DFT results

| crystal | space group | method | incompressibility [GPa] | lab value |
|---|---|---|---|---|
| HfTi3TaN5 | Imm2 | r²SCAN | 296 | - |
| Ca3InO2 | P6_3/mmc | r²SCAN | 73 | - |
| Pd4GaTh2O3 | I4/mmm | r²SCAN | 166 | - |
| cesium metatitanate | Cmce | r2SCAN+U | 30 | - |
| Ga11Ti2V11O48 | P1 | r²SCAN | 171 | - |
| monoclinic zirconia | P2_1/c | r²SCAN | 189 | bulk modulus 187 GPa (single crystal, average of single-crystal elastic constants from Brillouin scattering) |
| KCuO | Cmcm | r²SCAN | 29 | - |
| SnTa2MoTeSe2S3 | P-1 | r²SCAN | 63 | - |
| TiNb2Se | P4/nmm | r²SCAN | 61 | - |
| platinum monoboride | P6_3/mmc | r²SCAN | 275 | - |
| TbMoN3 | I4_1 | r²SCAN | 155 | - |
| BaNiTe2 | Cmcm | r²SCAN | 31 | - |
| Cs3WSbTe3 | Pnma | r2SCAN+rVV10 | 13 | - |
| Ca2Al3Zr14N19 | P3m1 | r²SCAN | 229 | - |
| NaCd4O4 | I4/m | GGA-PBEsol | 61 | - |
| DyAl2C2 | P-3m1 | r²SCAN | 162 | - |